Q: What does HSE06 give for Sb3AsO6 in P-1?
A: The calculated bandgap energy is 4.03 eV.

Q: What does r²SCAN+rVV10 give for Sr3Bi2Te2S4 in R-3m?
A: The magnetization M is 0.00 μ_B/atom.

Task: estimate the r²SCAN+D4 result for titanium(IV) oxide (TiO2) in Pmmn (remark: without LO-TO splitting).
Answer: highest optical phonon frequency at Γ 717 cm^-1
When TiO2 (rutile, P42/mnm) is measured, the highest zone-centre phonon is 826 cm⁻¹ (Raman).

Task: estimate the r²SCAN+rVV10 result for Tl2Hg2ZnSe4 in C2/c.
Answer: magnetization M 0.00 μ_B/atom